With PBE, we obtain for rock-salt NaBr (Fm-3m) (-0.75% biaxial strain in the (111) plane) an a-axis length of 6.005 Å, a mass density of 3.157 g/cm3, a mean nearest-neighbour distance of 3.002 Å, a shortest bond length from Na to its first coordination sphere of 3.002 Å, a distance from Na to its farthest first-shell neighbor of 3.002 Å and a strain component in the direction normal to (111) of 0.619 %. Experimentally, unstrained NaBr (Fm-3m) has a = 5.97 Å and a density of 3.21 g/cm³ (298 K). With PBE+U, we obtain for Sn3AgEu5 (P63/mcm, #193) a net spin moment of 4.04 Bohr magnetons per atom. Calculations on RuCoSi4 (P4/mmm) with MACE-MPA-0 (machine-learned potential) yield a frequency of the lowest Γ-point optical mode (negative values denote imaginary frequencies) of 156.8 cm^-1. With r²SCAN, we obtain for Al2Ga3InP6 (Cm, #8) an average distance from the P site to its 4 nearest neighbors of 2.397 Å. Calculations on Si6GeSn5 (P3m1, #156) with PET-OMat-S+D3(BJ) (machine-learned potential) yield a volume of 26.2 Å^3/atom. With PBE, we obtain for HfSnMg2O6 (R3, #146) a harmonic mean of the directional hole effective masses of 1.857 m0. Calculations on B1 LiF with PBE yield an a-axis length of 4.059 Å, a mass density of 2.576 g/cm3 and a mean nearest-neighbour distance of 2.030 Å. When it is measured, a = 4.03 Å (298 K, x-ray diffraction) and the density is 2.601 g/cm³ (NaCl type). With PBEsol, we obtain for AlGaN2 (P3m1, #156) a frequency of the lowest Γ-point optical mode (negative values denote imaginary frequencies) of 181.2 cm^-1, a one-third of the trace of the high-frequency dielectric tensor of 5.127, a mean long-wavelength refractive index of 2.264 and a n_e − n_o of 0.037. Experiment gives Al0.5Ga0.5N (alloy, P63mc) an electronic permittivity of 4.4 (film, in the basal plane, infrared ellipsometry). With PW91, we obtain for Sn2CGe (Pm, #6) (at 6 GPa) (remark: doubtful) a density of states N(E) averaged over approximately E_F ± 0.2 eV of 0.374 states/eV per atom. Calculations on GeSi3 (R3m, #160) (biaxially strained by +1% in the (0001) plane) with HSE03 yield a calculated minimum direct energy gap of 1.388 eV. Calculations on SrPbNF (R3m, #160) with SevenNet-0 (machine-learned potential) (remark: doubtful: it relaxed to a cell whose proportions differ from the given one's by over 8%) yield a G_H of 5.13 GPa, an isotropic Young's modulus in the Voigt–Reuss–Hill (VRH) scheme of 13.89 GPa, a single-crystal elastic constant C11 of 56.72 GPa, a single-crystal elastic constant C12 of 35.00 GPa, a single-crystal elastic constant C13 of 2.84 GPa and a single-crystal elastic constant C33 of 10.00 GPa. With SevenNet-0 (machine-learned potential), we obtain for GeHf5N8 (Pm, #6) a frequency of the lowest Γ-point optical mode (negative values denote imaginary frequencies) of 70.53 cm^-1. Calculations on trechmannite (AgAsS2) with PET-MAD-S 1.6 (machine-learned potential) yield an E_form of -0.20 eV per atom. Calculations on SnSi2O6 (C222, #21) (at 4 GPa) with PBE (remark: doubtful) yield a calculated minimum direct energy gap of 3.353 eV. With LDA, we obtain for a sheet of HfS2 an in-plane ⟨Y_2D⟩ of 83.64 N/m. With rSCAN, we obtain for VO2F (P4/mmm, #123) (constrained to the NbO2F lattice) a density of states N(E) averaged over approximately E_F ± 0.2 eV of 0.279 states/eV per atom, a mean carrier speed at the Fermi energy of 3.893 10⁵ m/s and a maximum local spin moment of 0.709 μ_B. With SevenNet-l3i5 (machine-learned potential), we obtain for Zr2PbSrO6 (Pmm2, #25) (under uniaxial strain of +1.5% in the [010] direction) an E_strain of 1.955 meV atom⁻¹ and a σ (uniaxial, tension positive) of 2.749 GPa. With MS2, we obtain for Zn4S3Se (R3m) a m_e* of 0.16 m0. Calculations on Eu2RuGe3 (P63/mmc) with PBE+U yield a volume of 23.2 Å^3/atom. With HSE06@PBE, we obtain for Li2SbNbO6 (R-3, #148) (under uniaxial strain of +1% in the [11-20] direction) a calculated band gap of 4.71 eV. Calculations on PbTiO3 (P4mm) (+2.4% biaxial strain in the (001) plane) with LDA yield a frequency of the lowest Γ-point optical mode (negative values denote imaginary frequencies) of -95.94 cm^-1. Calculations on Ta2Bi2SrO9 (I4/mmm, #139) with PBEsol yield a calculated band gap of 2.13 eV. When Ta2Bi2SrO9 (Cmc21) is measured, the band gap is 3.94 eV (photoconductivity). With PBE, we obtain for Co2Ru (P-3m1, #164) a net spin moment of 1.00 Bohr magnetons per atom. With MACE-MPA-0 (machine-learned potential), we obtain for ZnHgSe2 (P3m1, #156) a volume of 27.2 Å^3/atom.